First-principles data

Cu4AgGa [Cmmm] by DFT-PBEsol => mean atomic volume 12.8 Å3/atom
ZnTa2O6 [C2], +2.4% biaxial strain in the (001) plane, other dimensions held by hybrid DFT (HSE06) => theoretical E_gap 5.28 eV; vs measured: unstrained ZnTa2O6 (Pbcn): band gap 4.36 eV
La2LuNiAl3Ge2 [Amm2, no. 38], +3% uniaxial deformation along [010] by MACE-MPA-0 (machine-learned potential) => mean atomic volume 21.2 Å3/atom
wurtzite-derived ZnSiN2, under +4.5% shear between [001] and [100] by DFT (LDA) => theoretical minimum vertical band gap 3.651 eV
Mg2Hg2SSe3 [R3m, no. 160], +1.5% uniaxial deformation along [1-100] by PET-OMAD-S (machine-learned potential) => E_strain 0.710 meV/atom, uniaxial stress (+ tensile, − compressive) 0.589 GPa
Co4Au5In [P4/mmm, no. 123] by MACE-MPA-0 (machine-learned potential) => minimum optical phonon frequency ω_min at the Γ point (imaginary modes negative) 23.31 cm-1
CuAgSn6 [R-3, no. 148] by PET-OMat-S (machine-learned potential) => mean atomic volume 25.5 Å3/atom
CoIn2 [Fddd, no. 70], uniaxial [001] strain of +1.5%, laterally clamped by hybrid DFT (HSE06) => theoretical E_gap 0.00 eV
SrIn2O4 [Ama2], +1.5% biaxial strain in the (001) plane by r²SCAN-L => harmonic average of the effective mass of holes over crystal directions 1.310 m0
ScCo2Sn [P4/mmm, no. 123], P4/mmm configuration, 33% heteroatomic pairs by DFT-PBEsol => mean atomic volume 14.7 Å3/atom; vs measured: ScCo2Sn (Fm-3m): volume 14.81 Å³/atom (diffraction)
Ca2PbCl6 [P-31m] by vdW-DF-cx => mean atomic volume 28.7 Å3/atom
Au2PdIn [I4/mmm, no. 139] by MS1 => mean atomic volume 17.1 Å3/atom
Hf2WAl2Ga [C2/m, no. 12], under +6.75% shear between [001] and [010] by hybrid DFT (HSE06) => theoretical E_gap 0.00 eV
MgCuZn2O4 [I-42m, no. 121] by MACE-MPA-0 (machine-learned potential) => compression modulus 113 GPa
Ag3CuSn2 [Amm2, no. 38] by DFT (LDA) => electronic density of states near the Fermi level (within about 0.2 eV) 0.288 states/eV per atom
Sn2CoN2 [I4/mmm, no. 139] by PBEsol+DMFT => maximum long-time d-shell magnetic moment in the paramagnetic phase 1.252 Bohr magnetons, max. instantaneous d moment 1.725 Bohr magnetons, mass enhancement m*/m 2.661
Sc5Pb4 [C2/m, no. 12] by DFT-PBEsol => enthalpy of formation -0.44 eV atom⁻¹
Ba3Hf2S7 [I4/mmm], +2.4% shear strain between [110] and [001] by hybrid DFT (HSE06) => avg. NN distance r_NN 2.672 Å, shortest Ba–X distance (X in the first shell) 3.108 Å, longest Ba–neighbour distance in the first coordination sphere 3.544 Å
Ag4Ga [I-42m] by PET-OMat-S (machine-learned potential) => mean atomic volume 19.2 Å3/atom
AuInSb [I4mm] by DFT-PBEsol (remark: without LO-TO splitting) => highest-frequency Γ mode without LO–TO splitting 117 cm-1
A15 Nb3Ge by optB88-vdW => enthalpy of formation -0.26 eV atom⁻¹
Co2O3 [Ia-3, no. 206] by hybrid DFT (HSE06) => theoretical E_gap 2.91 eV; vs measured: Co2O3 (phase not stated): band gap 1.8 eV (approximate value)
HfNi2Ru4Zn [Amm2], -1.5% biaxial strain in the (001) plane by DFT (r2SCAN) => lattice parameter a 4.238 Å, length of lattice vector b 5.371 Å, cell length c 9.486 Å, calculated density 11.78 g/cm³, avg. NN distance r_NN 2.541 Å, shortest Hf–X distance (X in the first shell) 2.603 Å
wurtzite InSb, +1.2% uniaxial deformation along [0001] by HSE12s => theoretical minimum vertical band gap 0.313 eV, E_strain 1.263 meV/atom, uniaxial stress (+ tensile, − compressive) 1.054 GPa; vs measured: unstrained InSb (sphalerite, F-43m): band gap 0.18 eV (at Γ)
Mg3Zn3S2Se4 [Cm, no. 8] by DFT-PBEsol => average electron effective mass 0.16 m0
CaMoO4 [P4/nbm, no. 125] by RPA@r²SCAN => enthalpy of formation -2.58 eV atom⁻¹; vs measured: CaMoO4 (I41/a): formation enthalpy -1545 kJ/mol (298.15 K, solution calorimetry and solubility)
C7H10Se5 [P1, no. 1] by r²SCAN+rVV10 => calculated density 2.842 g/cm³, avg. NN distance r_NN 1.294 Å, lattice parameter a 5.996 Å, mean first-shell distance at the Se site 1.803 Å
Ag2Se3 [Immm] by DFT (r2SCAN) => electronic density of states near the Fermi level (within about 0.2 eV) 0.321 states/eV per atom
CoNiFe6 [Cmmm, no. 65] by PBEsol+DMFT => maximum long-time d-shell magnetic moment in the paramagnetic phase 1.891 Bohr magnetons, max. instantaneous d moment 2.396 Bohr magnetons
Ba7Sb3N2 [I4/mmm, no. 139], at 3 GPa by DFT (r2SCAN) => mean atomic volume 33.0 Å3/atom
CrPSe4 [C2/m] by BEEF-vdW => net magnetization 0.41 μ_B/atom
Sc4Ni6SiGe [P-3m1, no. 164] by WC => electronic density of states near the Fermi level (within about 0.4 eV) 0.627 states/eV per atom